We ran HSE06@PBE on GaInN<sub>2</sub> (space group P3m1) and found that its calculated VBM–CBM gap is 1.24 eV. Measurements on In0.5Ga0.5N (alloy, wurtzite, P63mc) find a band gap of 1.75 eV (film, 295 K, optical absorption).